DFT results

* antimony(V) oxide (Sb$_{2}$O$_{5}$) (#14), (100) plane strained biaxially by +0.8%: DFT (r2SCAN) energy relative to the unstrained structure 1.513 meV atom⁻¹, mean in-plane stress σ$_{∥}$ (positive = tensile) 2.651 GPa
* ordered Hf$_{0.75}$Ti$_{0.25}$B (#65): DFT-PBEsol density of states within about 0.2 eV of the Fermi energy 0.531 states/eV per atom
* MgPdO$_{2}$ (#166), at the lattice parameters of MgNiO$_{2}$: MACE-MPA-0 (machine-learned potential) (remark: without LO-TO splitting) maximum zone-center phonon frequency (no LO-TO splitting) 511 1/cm
* SnSiGe2O8 (C2/m), C2/m order with 33% unlike pairs: MACE-MPA-0 (machine-learned potential) mean atomic volume 10 Å^3/atom
* CoNiGeSi (#4), (010) plane strained biaxially by +3%: MACE-MPA-0 (machine-learned potential) mean atomic volume 12 Å^3/atom
* Hf2SnS6 (P-3m1): PBE+D3(BJ) D$_{calc}$ 5.638 g/cm3, mean nearest-neighbor separation 2.550 angstrom, lattice parameter a 3.620 angstrom, c-axis length 17.34 angstrom, average nearest-neighbor distance at the 3-coordinate S site 2.550 angstrom
* LiHS (Pmc21), -2% uniaxial strain along [010]: DFT-PBEsol computed energy gap 3.3 eV
* alpha-magnesium bismuthide (#164): DFT (r2SCAN) mean atomic volume 28 Å^3/atom
* Ba2SrZr3O9 (Cmmm), at 5 GPa: SCAN computed energy gap 3.8 eV
* Hf$_{2}$ZrTiO$_{8}$ (#3), +1.6% uniaxial deformation along [001]: DFT-PBEsol (remark: doubtful) directional harmonic mean hole mass ⟨1/m$_{h}$*⟩⁻¹ 2.983 m_e
* strontium digermanide (SrGe$_{2}$) (#164): DFT-PBE mean atomic volume 26 Å^3/atom; vs experimental value: volume = 25.11 Å³/atom (diffraction)
* MgCdSn$_{2}$O$_{6}$ (#146), under an applied pressure of 2.5 GPa: SevenNet-l3i5 (machine-learned potential) mean atomic volume 12 Å^3/atom